Calculated properties

InSnBr₃ (C2/m) / DFT-PBEsol (remark: doubtful) / ε(0): 27.8
MgCd₂ZnS₄ (Pm) / DFT-r2SCAN / formation enthalpy: -1.07 eV atom⁻¹
Cs₂K₂AuCl₃ (P4/mmm) / BEEF-vdW / average volume per atom: 42.2 Å^3/atom
VMoN₂ (P3̄m1) / DFT-PBEsol / electronic density of states near the Fermi level (within about 0.2 eV): 0.466 states/eV per atom / Fermi-surface average of v_F: 5.018 10⁵ m/s / directionally averaged bare plasma frequency: 6.492 eV / ħω_p,ab: 6.917 eV / intraband plasma frequency ω_p (E ∥ c): 5.546 eV / direction-averaged ρλ: 6.967 10⁻¹⁶ Ω m²
Hg₅SSe₃Te (R3m) / DFT-PBEsol / elastic modulus C44: 12.09 GPa / Voigt-Reuss-Hill Poisson ratio ν_VRH: 0.372 / longitudinal acoustic velocity (polycrystalline average): 2.938 km/s / polycrystalline shear wave velocity: 1.327 km/s / elastic-constant Debye temperature T_D: 144.7 K
Ni₂AuCu₃ (P4/mmm) / rSCAN (remark: doubtful: it includes the strain energy of another functional's geometry) / formation enthalpy: 0.05 eV atom⁻¹
Sr₄ZnAu (P4/mmm) / vdW-DF3-opt1 / average volume per atom: 36.3 Å^3/atom
Be2Zn3S2Se3 (R3m) / PET-OMat-S (machine-learned potential) / bulk modulus: 66 GPa
Ga₃Al₂P₄Sb (R3m) / DFT-PBEsol / average volume per atom: 21.8 Å^3/atom
wurtzite zinc telluride, +2.25% shear, axes [0001] and [11̄00] / PET-MAD-S 1.6+D3(BJ) (machine-learned potential) / ΔE vs. the undeformed cell: 0.823 meV per atom / σ_shear: 0.428 GPa
V₄C₃ (C2/m) / DFT-HSE06 (remark: doubtful: it includes the strain energy of another functional's geometry) / formation enthalpy: -0.60 eV atom⁻¹
Y₂HfGa₅ (I4mm) / DFT-PBEsol / bulk modulus: 88 GPa
AuIn4 (Ccce) / DFT-PBEsol / formation enthalpy: -0.12 eV atom⁻¹
BaAu₂Si₂ (I4/mmm) / HISS+SOC / bulk modulus: 92 GPa
BaSrCdBr₆ (Imm2) / RS-DDH+SOC / calculated direct band gap: 4.132 eV
rock-salt columbium carbide (Fm3̄m), +0.75% [111] uniaxial strain / DFT-PBEsol / average volume per atom: 11.1 Å^3/atom [expt.: unstrained NbC (Fm-3m): volume 11.16 Å³/atom (diffraction)]
AgIn₄Sb (C2/m) / DFT-PBEsol (remark: without LO-TO splitting) / highest-frequency Γ mode without LO–TO splitting: 132 cm-1
BaSr2O3 (Immm) / HLE17 / m_e*: 0.59 m0
CdBe4S2Se3 (Imm2), -3% uniaxial strain along [010] / DFT-HSE06 / calculated direct band gap: 2.889 eV
BeMgCd₂Te₄ (P4̄2m), +0.8% isotropic strain within the (001) plane / DFT-PBEsol / frequency of the lowest Γ-point optical mode (negative values denote imaginary frequencies): 36.71 cm-1 / ε_∞ (isotropic average): 7.698 / static refractive index n(0) averaged over directions: 2.775 / refractive index difference n_e − n_o: 0.002
Cd₃MgS₂Te₂ (R3m) / DFT-PBEsol / average volume per atom: 28.8 Å^3/atom
WPt₃Cu₂ (P4/mmm) / DFT-HSE06 / calculated energy gap: 0.00 eV
RbKBr₂ (Fm3̄m) / SOGGA / calculated energy gap: 3.99 eV
N2S3O (Cc), at 8 GPa / r2SCAN+D3(BJ) (remark: without LO-TO splitting) / highest-frequency Γ mode without LO–TO splitting: 1081 cm-1